Simulation summary

CaSnGeO5 (No. 15); SevenNet-0 (machine-learned potential); V/N: 13.4 Å^3/atom
Cu2O (No. 224); r2SCAN; V/N: 12.8 Å^3/atom; vs observed: volume = 12.96 Å³/atom (diffraction)
ordered RbK0.5Na0.5S3 (No. 8); revTPSS; V/N: 28.0 Å^3/atom
ordered AlAs0.75P0.25 (No. 221); GFN1-xTB (tight binding); V/N: 16.6 Å^3/atom
MoSTe (No. 8); PBE+D3(BJ); V/N: 21.1 Å^3/atom
ilmenite-type ZnGeO3; PBE; V/N: 10.3 Å^3/atom
SnSiGeC (No. 44); PBE; V/N: 18.4 Å^3/atom
Ti3CoPt2GeSi2 (No. 38); PBEsol; V/N: 14.2 Å^3/atom